DFT-HSE06 run on Ca3PF3 [P21/m] (remark: without LO-TO splitting) finished: highest Γ-point phonon frequency = 471 cm-1
DFT-r2SCAN run on Rb2TiCl4Br2 [I4/mmm] (remark: without LO-TO splitting) finished: highest Γ-point phonon frequency = 333 cm-1
vdW-DF run on monoclinic BaPdO3 [C2/m, monoclinic] (remark: without LO-TO splitting) finished: highest Γ-point phonon frequency = 541 cm-1
EAM (force field) run on Ti4CuAl3 [P3m1] (remark: without LO-TO splitting) finished: highest Γ-point phonon frequency = 283 cm-1
r2SCAN+D3(BJ)-ATM run on rhombohedral KN3 [R-3m, rhombohedral], +2.25% [1-100]/[11-20] shear strain (remark: without LO-TO splitting) finished: highest Γ-point phonon frequency = 2152 cm-1; vs measured: unstrained KN3 (I4/mcm): highest zone-centre phonon 2002 cm⁻¹ (infrared)
SevenNet-l3i5 (machine-learned potential) run on gamma′-Ni3Al [Pm-3m], +3.6% biaxial strain in the (110) plane (remark: without LO-TO splitting) finished: highest Γ-point phonon frequency = 322 cm-1
DFT-r2SCAN run on rhombohedral SrCu [R-3m, rhombohedral] (remark: without LO-TO splitting) finished: highest Γ-point phonon frequency = 174 cm-1
PET-OMAD-S (machine-learned potential) run on tetragonal MgHgGe2As4 [I-4, tetragonal], -2.4% uniaxial strain parallel to [001] (remark: without LO-TO splitting) finished: highest Γ-point phonon frequency = 291 cm-1